Computed values

B2 RuAl (Pm-3m), +1.6% biaxial strain in the (110) plane / TASK / mean density of states in a window of roughly ±0.2 eV centred on EF: 0.726 states/eV per atom / ⟨vF⟩: 6.072 10⁵ m/s
As4BGa4P (Imm2) / GFN1-xTB (tight binding) / atomic volume: 21.3 Å^3/atom
Co6In2SnSb (P-6m2) / BLYP (remark: doubtful: it includes the strain energy of another functional's geometry) / E_form: 0.38 eV atom⁻¹
Co2N (Pbcn) / r2SCAN / atomic volume: 8.9 Å^3/atom [lab value: Co2N (Pnnm): volume 9.52 Å³/atom (diffraction)]
Ag3Al5IrPt (P4mm) / PBEsol / E_form: -0.40 eV atom⁻¹
niggliite (PtSn) / AM05 / elastic tensor component C13: 96.61 GPa / elastic tensor component C33: 301.3 GPa / elastic tensor component C44: 67.61 GPa / ν_VRH: 0.373 / vL (polycrystal): 3.922 km s⁻¹ / vt (polycrystal): 1.767 km s⁻¹
MoS3TeW, nanosheet, biaxial in-plane strain ε = +1.6% / HSE06@PBE (remark: doubtful) / CBM depth below vacuum: 4.39 eV
Al2Ga3N6Sc (C222) / RS-DDH / calculated minimum direct band gap: 4.417 eV
NbRb2S4V (P-6m2) / PBEsol / lowest zone-center optical phonon frequency (negative if imaginary): 55.58 cm-1
BaHg4Y2 (Immm) / r2SCAN+SOC / mean density of states in a window of roughly ±0.2 eV centred on EF: 0.645 states/eV per atom
HfSn2S6 (C2/m) / vdW-DF (remark: doubtful: it includes the strain energy of another functional's geometry) / E_form: -0.87 eV atom⁻¹
C14H12N2S4 (P-1), at 2 GPa / HSE06+D3(BJ) / calculated minimum direct band gap: 1.559 eV
F3O3Rb3Te (R3), using the Cs3TeO3F3 cell parameters / r2SCAN / calculated E_gap: 3.11 eV
Ag5BrCo2S4 (Imm2) / PET-OMat-S (machine-learned potential) (remark: doubtful: it relaxed to a cell whose proportions differ from the given one's by over 8%; without LO-TO splitting) / highest phonon wavenumber at q = 0 (without LO–TO splitting): 277 cm-1
CaYB2O6 (R-3) / BLYP / atomic volume: 12.9 Å^3/atom
Ti6MnCo (Pmmm) / PET-MAD-S 1.6 (machine-learned potential) / ΔE relative to the I4/mmm configuration: -0.745 meV atom⁻¹